Computed values

compound & space group & system & theory & volume [Å^3/atom] & experimental value \\
\hline
CuB5S4 & I-4, #82 & - & PBE & 11.8 & - \\
Cu2SeS3 & R-3 & - & r2SCAN+rVV10 & 16.7 & - \\
sodium samarium sulfide (NaSmS2) & P-3m1, #164 & - & vdW-DF-cx & 24.0 & - \\
silver fluoride (Ag2F9) & P2/m, #10 & - & PBE & 17.5 & - \\
orthorhombic MgSiN2 & Pna21 & - & r2SCAN & 10.6 & - \\
potassium silver indium telluride (KAgIn2Te4) & I-4, #82 & - & r2SCAN+rVV10 & 35.3 & - \\
lutetium iron germanide (LuFe4Ge2) & Pnnm, #58 & treated as non-magnetic & r2SCAN & 13.3 & - \\
rubidium gold telluride (RbAuTe) & P6_3/mmc, #194 & - & r2SCAN & 33.9 & volume 32.81 Å³/atom (diffraction) \\
Li2TiN2 & P-4m2 & - & HSE06 & 9.8 & - \\
AgBiCdO4 & P2/m & no spin & r2SCAN+rVV10 & 15.6 & - \\
intermetallic Th3NiIr2 & Cmcm, #63 & treated as non-magnetic & r2SCAN & 23.0 & - \\
lanthanum mercury molybdenum fluoride (LaHg2MoF6) & Fm-3m, #225 & - & r2SCAN+U & 17.9 & - \\
MgIn2Se4 & Fd-3m & - & r2SCAN+rVV10 & 25.7 & - \\
Ti3Cr3Si2B & P-62m & - & r2SCAN & 12.9 & - \\
lutetium ruthenium telluride (Lu7Ru2Te2) & Imm2, #44 & - & PBE & 25.1 & - \\
Nb3N5 & C2/m & - & r2SCAN & 13.0 & - \\
LaCdIn & P63/mmc & - & r2SCAN & 28.0 & - \\
cesium protactinium selenide (CsPaSe3) & Pm-3m, #221 & - & r2SCAN+rVV10 & 33.2 & - \\
intermetallic ZrNi2ZnBi2 & P-4m2, #115 & - & r2SCAN & 19.6 & - \\
CoZnGe & Cmce & - & r2SCAN & 14.4 & - \\
thallium indium telluride & I-4m2, #119 & - & PBE & 36.5 & TlInTe2 (I4/mcm): volume 32.38 Å³/atom (diffraction) \\
intermetallic YMn2Co3 & P6/mmm, #191 & - & r2SCAN & 14.9 & - \\
silver hafnium selenide (Ag2HfSe3) & C2/m, #12 & - & r2SCAN+rVV10 & 22.0 & - \\
intermetallic MgSn & P4/mmm, #123 & - & r2SCAN & 23.5 & - \\